DFT results

We ran PET-OMAD-S (machine-learned potential) on TaW2 intermetallic (I4/mmm) and found that its atomic volume is 16.3 Å3/atom. We ran PET-OMAD-S (machine-learned potential) on macedonite (lead(II) titanate) (at 5 GPa) and found that its K0 is 143 GPa. When PbTiO3 (P4mm) at ambient pressure is measured, the bulk modulus is 81.56 GPa. When zinc-blende BeSe (F-43m) is calculated with DFT (PBEsol), the Poisson's ratio νH in the Hill approximation is 0.225, the longitudinal wave speed cL in a polycrystal is 5.915 km/s, the vt (polycrystal) is 3.524 km/s and the θD from elastic constants is 452.6 K. When MgCdZnTe3 (magnesium cadmium zinc telluride) (P3m1) is calculated with DFT (PBEsol), the min. optical phonon freq. at Γ (imag. as negative) is 29.11 1/cm. We ran WC on F3 I1 Na4 (Pm-3m) (remark: doubtful: it includes the strain energy of another functional's geometry) and found that its excess enthalpy over a mechanical mixture of Fm-3m NaI and Fm-3m NaF is 342.8 meV per atom. When rock-salt calcium monotelluride (Fm-3m) (-2% biaxial strain in the (111) plane) is calculated with DFT (PBEsol), the atomic volume is 30.4 Å3/atom. In experiments on unstrained CaTe (Fm-3m), the volume is 31.93 Å³/atom (diffraction). When Mg2AgRh intermetallic (Fm-3m) is calculated with DFT (PBEsol), the K0 is 99 GPa. We ran DFT (PBEsol) on α-Ga2O3 (R-3c) and found that its K0 is 219 GPa. Measurements on it find a bulk modulus of 220 GPa (powder, synchrotron X-ray diffraction in a diamond-anvil cell). When InAuPdSb (indium gold palladium antimonide) (P3m1) (on the lattice of InAuCuSb) is calculated with DFT (PBEsol), the N(E) within ~0.2 eV of EF is 0.408 states/eV per atom, the mean magnitude of the group velocity on the Fermi surface is 7.746 10⁵ m/s, the direction-averaged Drude plasma frequency is 6.218 eV, the in-plane Drude plasma frequency is 6.846 eV, the Drude plasma energy ħω_p along the c axis is 4.718 eV and the orientationally averaged ρλ figure of merit is 11.73 10⁻¹⁶ Ω m². When chalcopyrite zinc germanium diphosphide (I-42d) is calculated with PET-OMAD-S (machine-learned potential), the Hill shear modulus is 47.01 GPa, the Young's modulus E in the Hill approximation is 118.0 GPa, the second-order elastic constant C11 is 122.7 GPa, the second-order elastic constant C12 is 60.35 GPa, the second-order elastic constant C13 is 58.39 GPa and the second-order elastic constant C33 is 122.6 GPa. We ran DFT (PBEsol) on zinc-blende aluminium arsenide (-0.8% biaxial strain in the (111) plane) (remark: without LO-TO splitting) and found that its ω_max(Γ) is 360 1/cm. Experimentally, unstrained AlAs (zinc blende, F-43m) has a highest zone-centre phonon of 363 cm⁻¹ (Raman). We ran MEAM (force field) on B1 titanium(IV) carbide (+1.12% shear strain between [110] and [001]) and found that its strain energy is 0.546 meV per atom and its shear component of the stress tensor is 1.446 GPa. We ran DFT (PBEsol) on BAlN2 (P-4m2) and found that its θD from elastic constants is 1197 K. We ran DFT (r2SCAN) on Sc3InB (Pm-3m) (on the lattice of Sc3InN) and found that its N(E) within ~0.2 eV of EF is 0.787 states/eV per atom, its direction-averaged Drude plasma frequency is 2.961 eV and its orientationally averaged ρλ figure of merit is 16.37 10⁻¹⁶ Ω m². We ran DFT (PBEsol) on wurtzite AlSb (P63mc) and found that its K0 is 54 GPa. Measurements on AlSb (F-43m) find a bulk modulus of 58.17 GPa. When TiCd intermetallic (P4/nmm) is calculated with DFT (PBEsol), the c-axis resistivity scaling figure of merit (ρ0λ) is 19.98 10⁻¹⁶ Ω m². When LiNi2Si (lithium nickel silicide) (Fm-3m) (on the lattice of LiCu2Si) is calculated with DFT (PBEsol), the net spin moment is 0.00 μ_B/atom. We ran DFT (r2SCAN) on LaRhSi3 (lanthanum rhodium silicide) (I4mm) and found that its N(E) within ~0.2 eV of EF is 0.335 states/eV per atom, its direction-averaged Drude plasma frequency is 4.235 eV, its in-plane Drude plasma frequency is 4.354 eV, its Drude plasma energy ħω_p along the c axis is 3.985 eV, its orientationally averaged ρλ figure of merit is 17.11 10⁻¹⁶ Ω m² and its ρλ figure of merit for basal-plane transport is 16.58 10⁻¹⁶ Ω m². When nickeline (nickel monoarsenide) (+2% biaxial strain in the (11-20) plane) is calculated with DFT (PBE), the N(E) within ~0.2 eV of EF is 0.573 states/eV per atom, the mean magnitude of the group velocity on the Fermi surface is 5.802 10⁵ m/s, the strain energy is 5.890 meV per atom and the avg. in-plane stress (+ = tension) is 3.130 GPa. We ran DFT (PBEsol) on SrGaSiH (P3m1) (remark: doubtful: the gap is so narrow that the bands may be inverted) and found that its mh* (harmonic average over directions) is 0.518 m₀. We ran PET-OMAD-S (machine-learned potential) on LaPd2As2 (I4/mmm) and found that its formation enthalpy is -0.93 eV atom⁻¹. We ran PET-OMAD-S (machine-learned potential) on magnesium germanium nitride (R-3m) and found that its second-order elastic constant C44 is 123.6 GPa, its Poisson's ratio νH in the Hill approximation is 0.187, its longitudinal wave speed cL in a polycrystal is 8.501 km/s, its vt (polycrystal) is 5.276 km/s and its θD from elastic constants is 818.7 K. When BaBi3 intermetallic (Pm-3m) is calculated with optB88-vdW, the atomic volume is 35.6 Å3/atom. We ran revTPSS on cooperite (platinous sulfide) (-0.75% uniaxial strain along [001]) and found that its strain energy is 0.566 meV per atom and its uniaxial normal stress (compression negative) is -1.312 GPa.